Calculated properties

GGA-PBEsol gives ScIn3O6 (Cm) a CBM effective mass of 0.25 mₑ. r²SCAN predicts that Ag5Pb2O6 (P-31m) has a unit-cell parameter a of 5.959 Å and a unit cell dimension c of 6.466 Å. Measurements on it find a = 5.932, c = 6.41 Å (hexagonal layered, Kagome silver layers, powder, diffraction). r²SCAN predicts that the (110) zinc-blende ZnS surface (15.4 Å thick) has a surface energy per unit area of 0.6 J/m². GGA-PBEsol gives AlAs a volume of 23 Å^3/atom. In the lab, it shows a volume of 22.67 Å³/atom (diffraction). r²SCAN gives substitutional O on the N site (O_N) in δ′-NbN (P6_3/mmc, no. 194) (1 of 18 replaced) a density of electronic states g(E) within roughly 0.4 eV on either side of the Fermi level of 0.149 states/eV per atom. RPBE predicts that cubic Co (Fm-3m, no. 225) has a density of electronic states g(E) within roughly 0.4 eV on either side of the Fermi level of 1.113 states/eV per atom, a spin polarization around the Fermi energy of -63.58 % and a highest spin magnetic moment among all atomic sites of 1.646 μB. In the lab, Co (cubic close-packed (fcc), nanocrystalline, Fm-3m) shows an ordered moment of 1.8 μB (film, 21.6 nm, for Co, 300 K, SQUID magnetometry). revTPSS predicts that rhombohedral Ti6Hf2C5 (R-3m, no. 166) has a computed VBM–CBM gap of 0.0 eV. rSCAN predicts that the (0001) rhombohedral GaP surface (R-3m, no. 166) (6.4 Å thick) has an ionisation energy of 5.1 eV. As measured, GaP (F-43m) has an ionisation energy of 5.83 eV (photothreshold). rVV10 predicts that Se substituting for Te in SnSiTe (P4/nmm) (1 in 8) has a substitutional energy of -0.4 eV. DFT-LDA gives orthorhombic GaInSc2N4 (Pmm2, no. 25) (remark: doubtful: it includes the strain energy of another functional's geometry) an energy relative to the composition-weighted average of ScInN2 and ScGaN2 in their Pmmn forms of 33.47 meV/atom. r2SCAN+rVV10 predicts that a neutral Ge self-interstitial (Ge_i) in orthorhombic ordered ThSi0.5Ge0.5 (Pmc2_1, no. 26) (32-atom cell, μ_i = μ_i(pure element)) has a formation energy E_f of 2.0 eV. PBEsol+D3(BJ) gives rock-salt SrSe (Fm-3m) a volume of 29 Å^3/atom. As measured, SrSe (Fm-3m) has a volume of 30.23 Å³/atom (diffraction). GGA-PBEsol predicts that the (001) CrB-type PtZr surface (12.8 Å thick) has a computed VBM–CBM gap of 0.0 eV. Experimentally, bulk PtZr (Cmcm) has a band gap of 0 eV (a metal, no gap). GGA-PBEsol predicts that a neutral Sb-on-As antisite in Na2Zn2AsSb (P4mm) (24-atom cell) has a mean outward displacement of first-shell atoms from the defect site of 0.047 Å and a maximum change in position of a host atom of 0.163 Å. r²SCAN predicts that the (010) orthorhombic SiO2 surface (Pna2_1, no. 33) (14.2 Å thick) has a CBM depth below vacuum of 3.8 eV. In the lab, SiO2 (amorphous) shows an electron affinity of 0.9 eV (300 K, approximate). MACE-MPA-0 (machine-learned potential) gives the (11-20) hexagonal PdAgAu2 surface (P-6m2, no. 187) (7.2 Å thick) a surface energy per unit area of 1.0 J/m². HSE gives the (11-20) rhombohedral Al2CTe surface (R3m, no. 160) (7.3 Å thick) a computed direct band gap of 1.576 eV. TPSS predicts that substitutional Bi on the Si site (Bi_Si) (site 1 of 2) in orthorhombic PtIrSi2 (Pmn2_1, no. 31) (1 of 16 replaced) has a density of electronic states g(E) within roughly 0.4 eV on either side of the Fermi level of 0.181 states/eV per atom. HSE06@PBE gives a two-dimensional (2D) nanosheet of hexagonal ordered In0.5Ga0.5Se (P6_3mc, no. 186) (2-layer) (remark: doubtful) an ionisation energy of 5.8 eV. rev-vdW-DF2 predicts that monoclinic ordered GeS0.5Se0.5 (P2_1/m, no. 11) has a volume of 22 Å^3/atom. r²SCAN gives the (100) orthorhombic NiSi surface (Pmmn, no. 59) (10.4 Å thick) a work function of 4.7 eV. Experimentally, NiSi (Pnma) has a work function of 4.84 eV. HSE06@PBE predicts that cubic ordered GaAs0.25P0.75 (P-43m, no. 215) has a computed VBM–CBM gap of 1.9 eV. Measurements on GaAs0.25P0.75 (alloy, F-43m) find a band gap of 2.12 eV (300 K, indirect, single-crystal epitaxial film, optical measurement). LDA (VWN) gives the (111) cubic SnLa3 surface (Pm-3m, no. 221) (5.8 Å thick) a density of electronic states g(E) within roughly 0.2 eV on either side of the Fermi level of 1.142 states/eV per atom. PW91 gives hexagonal Cu2Zn3Sr (P6/mmm, no. 191) (remark: doubtful: it includes the strain energy of another functional's geometry) a formation energy from the elements of -0.2 eV/atom. HSE predicts that the (110) surface of AlN (Fm-3m) (21.5 Å film) has a computed direct band gap of 2.419 eV. Experiment gives AlN (F-43m) a smallest direct gap of 5.93 eV (film, spectroscopic ellipsometry). r2SCAN+D3(BJ) gives a two-dimensional (2D) nanosheet of hexagonal In2SbI (P6_3mc, no. 186) (2-layer) a computed direct band gap of 0.895 eV. MACE-MPA-0 (machine-learned potential) gives orthorhombic Hg2Y2Cs2Se5S (Amm2, no. 38) a bulk modulus of 24 GPa. r²SCAN gives the (010) orthorhombic Ni2Pt2Co surface (Imm2, no. 44) (3.6 Å thick) a computed VBM–CBM gap of 0.0 eV. SevenNet-0+D3(BJ) (machine-learned potential) gives LaScBi2Al4O12 (P-42m) a formation energy from the elements of -2.8 eV/atom. r²SCAN gives the (100) orthorhombic WTiO5 surface (Pmn2_1, no. 31) (5.7 Å thick) a surface energy per unit area of 0.7 J/m². GGA-PBE predicts that a (100) thin film of ordered Mg0.5Zn0.5 (~8 Å thick ({11-20} of the parent hexagonal lattice), outermost Mg replaced by Al) has a work function of 4.2 eV. GGA-PBEsol gives the (010) orthorhombic CrPbO4 surface (Cmmm, no. 65) (13.4 Å thick) a work function of 5.9 eV.